With PBE, we obtain for D023-ZrGa₃ a theoretical density of 7.13 g/cc, an energy relative to competing phases of -64 meV per atom, a cohesive energy per atom of 4.01 eV atom⁻¹ and a N(E_F) of 0.25 per eV per atom.
With r2SCAN, we obtain for Mg₂Cu₃Ga in R-3m a mean atomic volume of 14.5 Å3/atom.
With DD-RSH-CAM with spin-orbit coupling, we obtain for tetragonal CsPb2Cl5 in I4/mcm a calculated band gap E_g of 5.19 eV. As measured, it has an optical gap of 4.27 eV (tetragonal layered, optical absorption).
With r2SCAN, we obtain for Y₂NiRh in Fm-3m a theoretical density of 7.19 g/cc, an energy relative to competing phases of 36 meV per atom, a cohesive energy per atom of 5.17 eV atom⁻¹ and a N(E_F) of 0.53 per eV per atom.
With r2SCAN+rVV10, we obtain for a (101)-oriented surface of Au₂InGa₂Sn in P-4m2 a surface energy per unit area of 0.77 J m⁻².
Calculations on PbPtS₂ in P42₁2 with r2SCAN yield a net magnetic moment μ of 0.00 μB/atom.
Calculations on Ra₂Pd₂AgTl in Cm with r2SCAN yield a net magnetic moment μ of 0.00 μB/atom.
With VASP (PBEsol with hybrid band edges), we obtain for GaP, doped with 10^18.5 cm⁻³ Zn, grown at 900 °C with anion share 0 a log10 of the p-type carrier density in 1/cm³ of 18.34, a thermal ionisation energy of the acceptor of 0.0451 eV, a log10 of the compensating charge density in cm⁻³ of 16.75, a log10 dopant solubility [cm^-3] of 18.71 and a supersaturation in energy terms of -0.0822 eV.
Calculations on HfO2: the (−111) surface of monoclinic HfO2 with 5 F and 1 H added, and 2 O removed, structure 5d88cf with r2SCAN yield a relative energy (starting structure = 0) of -0.22 eV.
With LDA against the same mixture, we obtain for Hf₄NS in P6₃/mmc (compare: mixture) a ΔE_LDA vs. competing-phase mixture of 31 meV per atom.
With r2SCAN, we obtain for Be₂PI in Pna2₁ a net magnetic moment μ of 0.00 μB/atom.
Calculations on KSn₂F₅ (potassium pentafluorodistannate(II)) in P3 with r2SCAN+rVV10 yield a hole self-trapping energy of 1.34 eV and a self-trapped hole level depth of 2.77 eV.
With r2SCAN+rVV10, we obtain for Cs₂CaBr₄ in I4/mmm a calculated band gap E_g of 4.99 eV.
With our DFT code (PBEsol), we obtain for Si: the Si(001) surface with 1 B, 4 P and 1 H added, structure 8eb0b8 a relative energy (starting structure = 0) of -3.52 eV.
With HSE06, we obtain for SrAu₂O₂ in I4₁/amd a calculated minimum direct energy gap of 2.22 eV.
With PBE, we obtain for YAg in Pm-3m an E_f of -0.35 eV atom⁻¹. When YAg (Pm-3m) is measured, the formation enthalpy is -53.6 kJ/mol.
Calculations on LaPtGe₃ in I4mm with PBE yield a theoretical density of 8.84 g/cc, an energy relative to competing phases of -9 meV per atom, a cohesive energy per atom of 4.95 eV atom⁻¹ and a N(E_F) of 0.27 per eV per atom.
With r2SCAN+rVV10, we obtain for β-GaAlO₃ an electron effective mass for density of states calculations of 0.35 mₑ, a lightest principal electron mass of 0.32 mₑ, a m*_e along the heaviest axis of 0.38 mₑ, a splitting between the lowest and next conduction bands at the conduction band minimum of 2.30 eV, a hole density-of-states effective mass of 4.63 mₑ and a hole effective mass in the lightest direction of 2.10 mₑ.
Calculations on a (001)-oriented surface of ZrAsS in P4/nmm with r2SCAN+rVV10 yield a work function φ of 4.46 eV.
Calculations on TiSe₂ (titanium diselenide) in P-3m1 with PBE yield a theoretical density of 4.68 g/cc, an energy relative to competing phases of -37 meV per atom, a cohesive energy per atom of 4.63 eV atom⁻¹ and a N(E_F) of 0.30 per eV per atom. Measurements on it find a density of 5.26 g/cm³ (hexagonal) and a cohesive energy of 4.49 eV per atom (heats of formation).
With r2SCAN+rVV10, we obtain for LaBN₂ in R-3m a theoretical density of 4.43 g/cc and a cohesive energy per atom of 6.53 eV atom⁻¹.
Calculations on La₈Co₃Ga₅O₂₄ in R-3 with r2SCAN+U yield a theoretical density of 7.31 g/cc and an energy relative to competing phases of 0 meV per atom.
With PBE, we obtain for CsIr2GaSi in I4mm a mean atomic volume of 25.4 Å3/atom.
Calculations on TlAgI₂ in I4/mcm with r2SCAN+rVV10 yield a mean atomic volume of 32.9 Å3/atom. In experiments on it, the volume is 33.30 Å³/atom (diffraction).